According to LDA, Ge2STe (R3m) (+0.5% biaxial strain in the (0001) plane) (remark: doubtful) has a hole mass (harmonic mean over directions) of 0.222 m_e. At the PBEsol+D3(BJ) level, GaAl$_2$P$_2$Sb (I$\bar{4}$m2) (same cell size and shape as GaAl$_2$P$_2$As) shows a hole mass (harmonic mean over directions) of 0.242 m_e. In the lab, LiH (Fm-3m) shows a shear modulus of 35.9 GPa (polycrystal, 298 K, 6Li isotope, ultrasound), a Young's modulus of 76 GPa (polycrystal, 298 K, 7Li isotope, ultrasound), a C11 of 63.6 GPa (single crystal, ultrasonic sound velocity) and a C12 of 14.9 GPa (298 K, adiabatic, 7Li isotope). According to PBEsol, rocksalt LiH has a hole mass (harmonic mean over directions) of 0.380 m_e, a shear modulus (Hill average) of 44.79 GPa, a Young's modulus (Hill average) of 95.78 GPa, an elastic constant C11 of 90.34 GPa and an elastic constant C12 of 10.41 GPa. According to r2SCAN, BaCu$_2$Se$_2$ (I4/mmm) (under biaxial strain of -0.5% in the (001) plane) (remark: doubtful) has a hole mass (harmonic mean over directions) of 0.364 m_e. At the PBEsol level, ordered In$_{0.5}$Al$_{0.5}$N (R$\bar{3}$m) ([1$\bar{1}$00], [0001] shear strain component = +3.38%) (remark: doubtful) shows a hole mass (harmonic mean over directions) of 0.679 m_e. At the optB88-vdW level, InAl$_2$N$_3$ (I$\bar{4}$m2) (under biaxial strain of -1.5% in the (001) plane) (remark: doubtful) shows a hole mass (harmonic mean over directions) of 0.522 m_e. Measurements on CdSe (P63mc) at ambient pressure find a hole mass of 0.6 m_e (density-of-states). According to GLLB-SC, wurtzite CdSe (P63mc) (at 3 GPa) has a hole mass (harmonic mean over directions) of 0.290 m_e. When ZnS (zincblende, F-43m) at ambient pressure is measured, the hole mass is 0.59 m_e (300 K). At the PW91 level, zincblende ZnS (under 3 GPa) shows a hole mass (harmonic mean over directions) of 0.372 m_e. At the LDA level, RbLiS (P4/nmm) shows a hole mass (harmonic mean over directions) of 0.981 m_e. At the revTPSS level, Mg2SiO4 (Fd-3m) (at 5 GPa) (remark: doubtful) shows a hole mass (harmonic mean over directions) of 3.031 m_e. At the PW91 level, MgZnSSe (Pmm2) shows a hole mass (harmonic mean over directions) of 0.440 m_e. According to PBEsol, ZnSiN$_2$ (P3m1) (under biaxial strain of -1% in the (0001) plane) has a hole mass (harmonic mean over directions) of 0.655 m_e, a shear modulus (Hill average) of 96.99 GPa, a Young's modulus (Hill average) of 249.9 GPa, an elastic constant C11 of 339.0 GPa and an elastic constant C12 of 136.9 GPa. According to LDA, elpasolite Cs$_2$NaYBr$_6$ (Fm$\bar{3}$m) (remark: doubtful) has a hole mass (harmonic mean over directions) of 1.157 m_e. At the GLLB-SC level, B1 CsF shows a hole mass (harmonic mean over directions) of 2.653 m_e. At the PBEsol level, HgAl2Te4 (I-4) shows a hole mass (harmonic mean over directions) of 0.234 m_e, a shear modulus (Hill average) of 17.39 GPa, a Young's modulus (Hill average) of 43.81 GPa, an elastic constant C11 of 44.88 GPa and an elastic constant C12 of 19.41 GPa. At the LDA level, rocksalt NaBr (Fm$\bar{3}$m) (under biaxial strain of -1% in the (110) plane) shows a hole mass (harmonic mean over directions) of 1.001 m_e, an energy relative to the unstrained cell of 0.788 meV/atom and a mean in-plane stress, positive in tension of -0.521 GPa. At the PBE level, CsNa3F4 (Pm-3m) (remark: doubtful) shows a hole mass (harmonic mean over directions) of 1.103 m_e. According to r2SCAN+rVV10, ordered Li$_2$Se$_{0.75}$S$_{0.25}$ (Pm$\bar{3}$m) has a hole mass (harmonic mean over directions) of 0.632 m_e. According to PBEsol, YScAlN3 (P3m1) (remark: doubtful: the gap is so narrow that the bands may be inverted) has a hole mass (harmonic mean over directions) of 0.425 m_e. At the PW91 level, BeZnS$_2$ (P$\bar{4}$m2) (+1% strain along [100], no Poisson relaxation) shows a hole mass (harmonic mean over directions) of 0.447 m_e. Measurements on unstrained SiC (3C, F-43m) find a hole mass of 0.45 m_e. At the PBEsol level, 3C-SiC (F$\bar{4}$3m) (under biaxial strain of +1% in the (001) plane) shows a hole mass (harmonic mean over directions) of 0.483 m_e, an energy relative to the unstrained cell of 2.371 meV/atom and a mean in-plane stress, positive in tension of 4.150 GPa. At the r2SCAN level, Al$_3$PAs$_2$ (P3m1) (under biaxial strain of -1% in the (10$\bar{1}$0) plane) shows a hole mass (harmonic mean over directions) of 0.317 m_e. According to PBEsol, OsSb2 (Pnnm) has a hole mass (harmonic mean over directions) of 0.410 m_e. According to vdW-DF, ordered LiI$_{0.25}$Br$_{0.75}$ (Pm$\bar{3}$m) (remark: doubtful) has a hole mass (harmonic mean over directions) of 1.003 m_e.